Calculated properties

Measurements on PbRb2O3 (Cmc21) find a volume of 20.34 Å³/atom (diffraction). Within PBEsol, PbRb2O3 (Cmcm) is found to have a V/N of 20 Å^3/atom.
PbSnSi2Ge4 (I-4) (-1% isotropic strain within the (001) plane) was studied in PET-OMat-S (machine-learned potential), where its V/N equals 26 Å^3/atom.
Within PET-OMAD-S (machine-learned potential), Zr2HfGeSe8 (R3m) (at 4 GPa) is found to have a V/N of 20 Å^3/atom.
Within PET-OMAD-S+D3(BJ) (machine-learned potential), ScAlN2 (P3m1) is found to have a V/N of 12 Å^3/atom.
Within PBE+D4, Zn2CdO3 (Imm2) is found to have a V/N of 14 Å^3/atom.
NiCo3Fe4 (Cmmm) was studied in LDA, where its V/N equals 11 Å^3/atom.
Experimentally, WCuSr2O6 (I4/m) has a volume of 12.32 Å³/atom (diffraction). WCuSr2O6 (Fm-3m) was studied in SevenNet-0 (machine-learned potential), where its V/N equals 13 Å^3/atom.
Within r2SCAN+D3(BJ)-ATM, PTaO4 (Cmcm) is found to have a V/N of 11 Å^3/atom.